DFT results

HSE06 predicts that Cs2GeClBr3 in Immm has a lattice constant a of 5.335 angstrom, a unit-cell edge length b of 5.550 angstrom, a lattice parameter c of 18.12 angstrom, a theoretical density of 3.797 g/cm^3, a nearest-neighbor distance averaged over all atoms of 3.018 angstrom and a shortest center-to-vertex distance in the Cl coordination polyhedron of 2.668 angstrom.

vdW-DF-cx gives CaAu2GeS2Se2 in #5 a hole effective mass (harmonic mean over directions) of 0.645 m_0.

LDA predicts that vanadium manganese silicide (VMn2Si) in #123 has a density of states N(E) averaged over approximately EF ± 0.2 eV of 0.952 states/eV per atom, a mean magnitude of the group velocity on the Fermi surface of 2.391 10⁵ m/s, a spin polarisation of the electronic states near the Fermi level of -11.87 % and a maximum atom-resolved spin moment of 0.185 μ_B.

optPBE-vdW gives potassium calcium tin selenide (K2CaSnSe4) in #10 a cell volume per atom of 29.5 Å^3/atom.

r²SCAN predicts that WAs2 in C2/m (+0.8% biaxial strain in the (001) plane) has a lattice constant a of 9.151 angstrom, a unit-cell edge length b of 3.378 angstrom, a lattice parameter c of 7.689 angstrom, a theoretical density of 10.73 g/cm^3, a nearest-neighbor distance averaged over all atoms of 2.556 angstrom and a shortest center-to-vertex distance in the As coordination polyhedron of 2.455 angstrom. In experiments on WAs2 (C2/m), a = 9.085, b = 3.318, c = 7.69 Å (powder, X-ray diffraction, on the paper's own axes).

PBEsol predicts that ordered Li0.5Na0.5AlSe2 in #121 has a static dielectric constant ε0 of 7.4.

MACE-MPA-0 (machine-learned potential) gives AgZn2AlTe4 in I-42m a formation energy per atom of -0.44 eV per atom.

HSE06 predicts that Ti4C2SnPb in #10 has a calculated energy band gap of 0.00 eV.

r²SCAN predicts that Hg2CdSTe2 in #119 has a K0 of 45 GPa.

WC predicts that the Ni-Cd compound Ni3Cd in #139 (ISPIN = 1) (remark: doubtful: it includes the strain energy of another functional's geometry) has a total energy relative to the FM-initialised calculation of 7.87 meV per Ni atom.

PET-OMAD-S (machine-learned potential) gives CuGa2PSe2 in #119 a lowest Γ-point phonon frequency excluding acoustic modes (imaginary reported as negative) of 66.55 cm^-1.

r²SCAN gives ScCsTe2O8 in #164 (fixed ScCsSe2O8 cell) a calculated energy band gap of 3.46 eV.

PET-OMat-S (machine-learned potential) gives iron titanium silicide (Fe4Ti3Si) in #229 a cell volume per atom of 12.2 Å^3/atom.

PBEsol gives cobalt nickel silicide (CoNiSi2) in #4 (+2.4% equibiaxial strain in (010)) a calculated energy band gap of 0.00 eV.

PET-OMat-S (machine-learned potential) gives the Co-Cu-Pd compound Co10CuPd in #8 a lowest Γ-point phonon frequency excluding acoustic modes (imaginary reported as negative) of 96.44 cm^-1.

GFN1-xTB (tight binding) predicts that ordered In0.25Al0.75As0.5P0.5 in #156 (-1.5% axial strain in the [11-20] direction) has a cell volume per atom of 22.5 Å^3/atom.

rVV10 predicts that CS2 in #64 (-0.8% equibiaxial strain in (001)) has a calculated energy band gap of 2.68 eV.

vdW-DF-cx predicts that ordered Cd0.125Zn0.875O in #156 (remark: doubtful: it includes the strain energy of another functional's geometry) has a formation energy per atom of -1.54 eV per atom.

HSEsol predicts that a 2D sheet of zinc chloride (ZnCl2) (both in-plane lattice constants changed by +0.75%) has a calculated energy band gap of 6.15 eV.

PBEsol predicts that Ti4RuFe3 in I4/mmm (-0.75% biaxial strain in the (001) plane) has a density of states N(E) averaged over approximately EF ± 0.4 eV of 0.469 states/eV per atom, an energy relative to the unstrained structure of 2.453 meV atom⁻¹ and a ⟨σ∥⟩ (tension positive) of -3.523 GPa.

r2SCAN+rVV10 predicts that the Pt-Pd-Ni compound Pt2PdNi3 in #156 has a density of states N(E) averaged over approximately EF ± 0.2 eV of 0.829 states/eV per atom, a spin polarisation of the electronic states near the Fermi level of -59.51 % and a maximum atom-resolved spin moment of 1.112 μ_B.

r2SCAN+SOC predicts that zirconium vanadium carbide (ZrV2C2) in #71 has a cell volume per atom of 12.3 Å^3/atom.

PET-OMAD-S (machine-learned potential) gives Ga4Al3N2As5 in Imm2 a cell volume per atom of 18.8 Å^3/atom.

SevenNet-l3i5 (machine-learned potential) predicts that barium aluminum titanium oxide (BaAl2Ti2O8) in #147 has an elastic constant C44 of 22.45 GPa, a VRH Poisson's ratio of 0.322, a longitudinal wave velocity of the polycrystalline aggregate of 5.719 km/s, a vt (polycrystal) of 2.933 km/s and an elastic-constant Debye temperature TD of 381.0 K.